Calculated properties

Crystal; Space group; Case; Theory; Remark; Result; experimental value
LiInO2 (lithium indate); #166; -; DFT (PBEsol); -; "length of lattice vector a 3.176 Å; c-axis length 14.96 Å; density ρ 5.865 g/cm3; mean distance to the closest neighbouring atom 2.206 Å; min. internuclear distance 2.194 Å"; -
In3P2As; P3m1; Cd substituting for In (next to 3 As and 1 P), 1 in 12; SCAN; doubtful; "M_tot per cell 0.467 μB; maximum local spin moment 0.067 μB"; -
LiInS2 (lithium indium disulfide); #160; (11-20) facet, 3.8 Å film; HSE06@PBE; -; IP 7.08 eV; -
LaCuAl3; #107; (100) facet, 6.5 Å film; PBE+D3(BJ); doubtful: it includes the strain energy of another functional's geometry; surface energy γ 1.62 J/m^2; -
PdNiBiSb; #156; -; PET-OMat-S (machine-learned potential); -; heat of formation -0.24 eV/atom; -
Ga5P2As3; #160; (11-20) facet, 8.0 Å film; PBE+D3; -; electron affinity 3.80 eV; -
θ-Al2Cu; I4/mcm; (100) surface, 6.1 Å film; PET-OMAD-S (machine-learned potential); -; surface energy γ 1.43 J/m^2; -
VSnSe4; C2/m; sheet, 2 layers; PBE+D3(BJ); -; vacuum work function 5.38 eV; -
Zn2SiO4 (zinc orthosilicate); #122; (110) facet, 5.0 Å film; DFT (PBE); -; electron affinity 4.83 eV; -
Cd4Se3Te; #156; In(Cd) (site 2 of 4), 1 in 16; BLYP+D3(BJ); doubtful: it includes the strain energy of another functional's geometry; substitution energy E_sub 0.58 eV; -
GeSiO4; I41md; (110) surface, 6.5 Å film; PBE0@PBE; -; calculated direct band gap 5.628 eV; -
RhNiAs; #129; -; DFT-LDA; -; N(E) within ~0.2 eV of E_F 0.168 states/eV per atom; -
TiMoS4; #6; -; DFT-LDA; -; mean atomic volume 16.9 Å³ per atom; -
SrPd5; #191; -; DFT (PBEsol); -; N(E) within ~0.4 eV of E_F 0.842 states/eV per atom; -
TiNbAlC; #186; (11-20) facet, 7.7 Å film; DFT (r2SCAN); -; vacuum work function 3.35 eV; -
Ga2SeS; #12; -; rev-vdW-DF2; -; mean atomic volume 23.4 Å³ per atom; -
Be2SeS; #115; -; PBE+D3; -; mean atomic volume 15.2 Å³ per atom; -
PaSb2; P4/nmm; (100) surface, 10.7 Å film; DFT (r2SCAN); -; surface energy γ 1.07 J/m^2; -
NiO (nickelous oxide); -; 2D sheet; DFT (PBEsol); -; "N(E) within ~0.4 eV of E_F 0.956 states/eV per atom; spin polarisation in the vicinity of the Fermi level -43.30 %; maximum local spin moment 0.838 μB"; -
Hf3TiC4; #123; -; PET-MAD-S 1.6 (machine-learned potential); -; bulk modulus 220 GPa; -
ZrNF (zirconium nitride fluoride); #216; (110) facet, 9.1 Å film; r2SCAN+rVV10; -; IP 5.04 eV; -
vacancy-ordered double perovskite rubidium chloroplatinate; -; Ba(Rb), 1 in 8; DFT (PBEsol); -; "length of lattice vector a 9.795 Å; mean dopant–neighbour distance over the 12 closest atoms 3.355 Å; ΔV_atom/V_atom -2.693 %"; -
D019 Fe3Ga; -; -; SevenNet-l3i5 (machine-learned potential); -; mean atomic volume 12.2 Å³ per atom; Fe3Ga (Pm-3m): volume 12.45 Å³/atom (diffraction)
MgSnO3 (magnesium metastannate); -; (0001)-oriented film, about 10 Å thick, with Zn for the outermost Mg; revPBE+D3; -; IP 6.73 eV; -
PbCl2-type tin dichloride; -; Br(Cl) (3-fold site), 1 in 16; PBE0; -; "calculated widest DOS gap near the Fermi level E_F 4.602 eV; calculated E_LUMO − E_HOMO 4.602 eV"; undoped SnCl2 (Pnma): band gap 3.9 eV
Co3Ge2; #187; (11-20) facet, 7.9 Å film; r2SCAN+rVV10; doubtful: it includes the strain energy of another functional's geometry; surface energy γ 1.72 J/m^2; -
InGaO3; R32; Mo substituting for In, 1 in 8; DFT (PBEsol); -; "calculated widest DOS gap near the Fermi level E_F 1.772 eV; calculated E_LUMO − E_HOMO 0.000 eV"; undoped InGaO3 (β-Ga2O3 type, C2/m): band gap 3.3 eV (approximate)
PbSi2Ge3; P3m1; neutral Ge interstitial, 24-atom cell, from the pure elements; PET-OMAD-S (machine-learned potential); -; defect formation energy 0.84 eV; -
Hf2CSn MAX phase; #194; -; DFT (r2SCAN); -; "length of lattice vector a 3.330 Å; c-axis length 14.38 Å"; a = 3.3, c = 14.4 Å
Zn7CdS2Se2Te4; #6; -; PET-OMat-S (machine-learned potential); -; "isotropic shear modulus μ (Hill approximation) 22.42 GPa; aggregate Young's modulus Y (VRH) 58.27 GPa; max. Γ phonon freq. (computed cell) 275.8 cm^-1; enthalpy of mixing ΔH_mix from the R3m end members Cd4SSeTe2 and Zn4SSeTe2 6.483 meV per atom; Poisson's ratio (Hill) 0.300; polycrystalline longitudinal sound velocity 3.915 km/s"; -
alpha-cobalt metal; #194; (0001) facet, 15.8 Å film; DFT (PBEsol); -; "mean distance to the closest neighbouring atom 2.406 Å; slab thickness between the outermost nuclei 13.80 Å; min. internuclear distance 2.390 Å"; -
In2GaBAl4N8; #8; -; DFT (PBEsol); -; "average distance from Ga to its 4 nearest neighbors 1.973 Å; average distance from B to its 4 nearest neighbors 1.713 Å"; -